Computed values

rhombohedral NiHf intermetallic (R-3m) / GGA-PBEsol / calculated band gap: 0.0 eV
orthorhombic thallium niobium fluoride TlNbF8 (Amm2), constrained to the ScNbF8 lattice / HSE06 / calculated band gap: 4.2 eV
triclinic Fe3As2O8 (P-1) / r²SCAN / calculated band gap: 0.5 eV
monoclinic Cd3Zn4SSe6 (Cm) / HSE06 / calculated band gap: 1.9 eV
Pb5SSe2Te2 (R-3m), R-3m order with 43% unlike pairs / GGA-PBEsol / calculated band gap: 0.4 eV
rhombohedral Lu2Fe17 intermetallic (R-3m) / GGA-PBEsol / calculated band gap: 0.0 eV
trigonal tin zinc selenide SnZnSe2 (P3m1) / HSE06+D3(BJ) / calculated band gap: 0.8 eV
orthorhombic barium nickel germanide BaNiGe2 (Cmcm), constrained to the BaNiSn2 lattice / HISS / calculated band gap: 0.0 eV
rhombohedral bismuth nickelate (BiNiO3) (R3c), +2% [0001] uniaxial strain, lateral dimensions fixed / GGA-PBEsol / calculated band gap: 0.0 eV; vs measured: unstrained BiNiO3 (triclinic distorted perovskite, P-1): band gap 1.1 eV (powder, soft X-ray emission and absorption)
orthorhombic cadmium zirconate (CdZrO3) (Pnma) / HSE06 / calculated band gap: 4.1 eV
rhombohedral ordered Mg0.25Cd0.75S0.5Se0.5 (R3m) / r²SCAN / calculated band gap: 0.6 eV
KBaP (F-43m), -2.4% biaxial strain in the (110) plane / DD-r2SCANH / calculated band gap: 2.2 eV